Calculated properties

Crystal; Space group; Case; Functional; Remark; Cell volume per atom [Å3/atom]; observed
La2ScAlO6; P4/mbm; -; SevenNet-l3i5 (machine-learned potential); -; 12; -
Hf3Zr2C5; R-3m; -; PBEsol; -; 12; -
Au9Ag2CuIn3; #156; -; MACE-MPA-0 (machine-learned potential); -; 21; -
magnesium plumbide (Mg2Pb); #225; ε_biax = +1.5% in the (001) plane; PET-OMat-S (machine-learned potential); -; 28; unstrained Mg2Pb (Fm-3m): volume 26.38 Å³/atom (293 K, diffraction)
TaPt3S6Se2; #10; ε_biax = +2% in the (100) plane; PBE+D3(BJ); -; 19; -
ordered Cd0.5Zn0.5Te; #160; -; Stillinger-Weber (force field); -; 31; -
zirconium ditelluride (ZrTe2); #164; ε_biax = +2.25% in the (0001) plane; r2SCAN+rVV10; -; 32; -
cesium sodium indium chloride (Cs2NaInCl6); #225; -; PBE; -; 31; -
marcasite iron disulfide; -; ε_biax = -2% in the (001) plane; PBE; -; 13; unstrained FeS2 (Pnnm): volume 13.61 Å³/atom (diffraction)
ZnGeSn2N4; I-4; -0.8% biaxial strain in the (001) plane; CHGNet 0.3.0 (machine-learned potential); -; 14; -
ordered W0.5Mo0.5S1.5Se0.5; #156; ε_biax = -1% in the (0001) plane; PBE+D3(BJ); -; 18; -
Si2O3H2; R-3; +2.4% uniaxial strain along [0001]; rev-vdW-DF2; -; 13; unstrained Si2O3H2 (R-3): volume 13.20 Å³/atom (diffraction)
B6Sb; #166; -; PBEsol; -; 10; -
GeSi5C5Sn; #146; ε_biax = +1% in the (0001) plane; PBEsol; -; 13; -
LiPSe2; #12; -; PET-OMat-S (machine-learned potential); -; 22; -
ScTaC2; #227; -; PET-OMAD-S (machine-learned potential); -; 11; -
ZnNi2O4; #227; -; LDA; -; 9; -
PdCo2GeSi2; #99; at 4 GPa; MACE-MPA-0 (machine-learned potential); -; 12; -
Mo3Al; #71; -; PET-OMAD-S (machine-learned potential); -; 15; -
Pt3Cu3SnSb; #25; -; SevenNet-l3i5 (machine-learned potential); -; 16; -
ordered Hf0.5Ti0.5N; #12; -; r2SCAN; -; 11; -
L12 Fe3Pd; Pm-3m; at 3 GPa, started as P4/mmm; MEAM (force field); -; 13; Fe3Pd (Pm-3m) at ambient pressure: volume 13.91 Å³/atom (diffraction)
WMoCuAl5; #123; -; PBE; -; 15; -
nickel monosilicide (NiSi); #194; -; LDA; -; 15; NiSi (Pnma): volume 12.15 Å³/atom (diffraction)
Sn4C9Si3; #156; -; PET-MAD-S 1.6 (machine-learned potential); -; 13; -
Ta3Co8Al; C2/m; at 4.5 GPa; PBE; -; 12; -
ordered In0.5Ga0.5P0.5Sb0.5; #25; ε_biax = -0.8% in the (010) plane; PET-MAD-S 1.6 (machine-learned potential); -; 27; -
BiRuO3; #161; ε_biax = -3% in the (0001) plane; MACE-MPA-0 (machine-learned potential); doubtful: it relaxed to a cell whose proportions differ from the given one's by over 8%; 13; -
W3MoS6Se2; Imm2; -1% biaxial strain in the (010) plane; GFN1-xTB (tight binding); -; 17; -
ordered Cd0.5Hg0.5Te; #187; initial symmetry P-6m2; PBE; -; 36; -
SrTi2HfO6; #155; -; SevenNet-0 (machine-learned potential); -; 12; -
Mg7V; I4/mmm; -1.2% biaxial strain in the (110) plane; PBE; -; 21; -